First-principles data

VW3S3Se5 (space group P3m1) was studied in rev-vdW-DF2, where its net moment equals 0.06 μB per atom.

Within r2SCAN+rVV10, W2MnTe4Se2 (space group P3m1, #156) (remark: not the ground state) is found to have a density of states within about 0.2 eV of the Fermi level of 0.164 states/eV per atom, a spin polarisation near the Fermi level of 89.36 % and a largest spin moment on one atom of 3.632 μB.

Ru7Pt (space group Fmm2) (+2% uniaxial strain along [010]) was studied in PET-MAD-S 1.6 (machine-learned potential), where its energy relative to the unstrained cell equals 7.767 meV/atom and its uniaxial stress, positive in tension equals 8.916 GPa.

Within DFT-PBEsol, ordered CdS0.25Se0.25Te0.5 (space group I-42m, #121) is found to have an energy of formation of -0.47 eV per atom.

TiFe2Al (space group P4/mmm, #123) (biaxial ε_∥ = -1.5%, (100) plane) was studied in WC, where its density of states within about 0.2 eV of the Fermi level equals 1.231 states/eV per atom, its mean Fermi velocity equals 1.965 10⁵ m/s, its spin polarisation near the Fermi level equals -9.47 % and its largest spin moment on one atom equals 0.071 μB.

Mg2In4AlZnSn4 (space group I222, #23) (biaxial ε_∥ = -0.5%, (010) plane) was studied in DFT-HSE06, where its volume equals 24.9 Å³ per atom.

Ag12AuSb3 (space group Fmm2, #42) was studied in DFT-HSE06, where its volume equals 19.1 Å³ per atom.

Within DFT-r2SCAN, LiScBi2O6 (space group R3, #146) is found to have a volume of 13.8 Å³ per atom.

Within vdW-DF2, AgCuCl6 (space group P312, #149) is found to have a volume of 23.4 Å³ per atom.

Sc5AgS8 (space group F-43m, #216) was studied in DFT-r2SCAN, where its volume equals 22.1 Å³ per atom.

Within PET-OMat-S (machine-learned potential), ordered Ga0.5In1.5NSb (space group Pm, #6) (remark: doubtful: it includes the strain energy of another functional's geometry) is found to have an energy of formation of 0.07 eV per atom.

Within DFT-PBEsol, ordered RbNaAgSb0.5P0.5 (space group Pm, #6) is found to have a volume of 28.4 Å³ per atom.

Measurements on unstrained Cu3AsS4 (Pmn21) find a volume of 18.37 Å³/atom (diffraction). Cu3AsS4 (space group P-43m, #215) (biaxial ε_∥ = -2.4%, (001) plane) was studied in DFT-r2SCAN, where its volume equals 17.8 Å³ per atom.

Bi3O4At (space group P4/mmm) was studied in PET-MAD-S 1.6 (machine-learned potential), where its lowest optical phonon at the zone centre (negative if imaginary) equals 43.95 cm⁻¹.

Within DFT-HSE06, ordered CuIn2.5Ga0.5P2S2 (space group I-42m, #121) is found to have a theoretical band gap of 1.25 eV.

Within PBEsol+DMFT, Mg2VSb3 (space group Cmc21, #36) (constrained to the Mg2PSb3 lattice) is found to have a largest lasting moment of a d shell in the paramagnet of 2.769 μB and a largest instantaneous moment of a d shell of 3.074 μB.